Simulation summary

Crystal, Space group, System, Theory, Remark, Result, measured
TlInSSe, "R3m, No. 160", -, AM05, without LO-TO splitting, top zone-centre optical mode 223 1/cm, -
InGaSe2, P-6m2, -, LDA, doubtful: it includes the strain energy of another functional's geometry, E_f -0.49 eV/atom, -
chalcopyrite CuGaSe2, "I-42d, No. 122", +0.8% biaxial strain parallel to (001), LDA, -, V/N 21.2 Å^3/atom, "unstrained CuGaSe2 (I-42d): volume = 21.76 Å³/atom (293 K, diffraction)"
Zr2SiGe, Pmmm, -, PBEsol, -, E_f -0.66 eV/atom, -
Co2Ni3Cu3, P4mm, -, PBEsol, doubtful, "near-Fermi-level density of states (DOS, window half-width ≈ 0.2 eV) 1.058 states/eV per atom", -
Sc2S3, "C2/m, No. 12", -, r2SCAN, -, computed direct band gap 1.944 eV, Sc2S3 (Fddd): band gap = 2.8 eV
Mn5CdSe, P4/mmm, -, LDA, doubtful: it includes the strain energy of another functional's geometry, E_f 0.43 eV/atom, -
21R-SiC, -, uniaxial [1-100] strain of -1%, GFN1-xTB (tight binding), -, computed direct band gap 2.954 eV, "unstrained SiC (cubic, F-43m): smallest direct gap = 6.0 eV (300 K)"
RuCoPd2Si8, P4mm, -, MACE-MPA-0 (machine-learned potential), -, V/N 15.1 Å^3/atom, -
CaPbTi2O6, "P4mm, No. 99", at 7.5 GPa, PBE, without LO-TO splitting, top zone-centre optical mode 825 1/cm, -
InAlS3, "C2/m, No. 12", -, optB88-vdW, -, me* 0.16 m₀, -
LiNbO3, "C2/m, No. 12", uniaxial [100] strain of -0.8%, PBEsol, -, maximum first-shell Li–neighbour separation r_max 2.060 Å; mean strain normal to the load axis 0.164 %, -
MnSiCO, "Cm, No. 8", +0.75% biaxial strain parallel to (001), MACE-MPA-0 (machine-learned potential), -, V/N 12.0 Å^3/atom, -
NbSeTe, "P-3m1, No. 164", -, PBE, -, "near-Fermi-level density of states (DOS, window half-width ≈ 0.2 eV) 0.993 states/eV per atom", -
GaAlP2, "P-4m2, No. 115", -, PBE, -, "elastic tensor component C33 124.6 GPa; elastic tensor component C44 62.21 GPa; VRH Poisson's ratio 0.244; estimated Vickers hardness (empirical correlation) 7.396 GPa; speed of sound (longitudinal, polycrystalline) 6.773 km/s; transverse sound velocity vt of the polycrystalline aggregate 3.940 km/s", -
Al3B5Sb8, "Imm2, No. 44", -, rev-vdW-DF2, -, mass density 4.683 g/cm³; avg. NN distance rNN 2.310 Å; lattice parameter a 3.994 Å; unit-cell edge length b 28.96 Å; lattice constant c 6.798 Å; average first-shell bond length around the Sb site 2.305 Å, -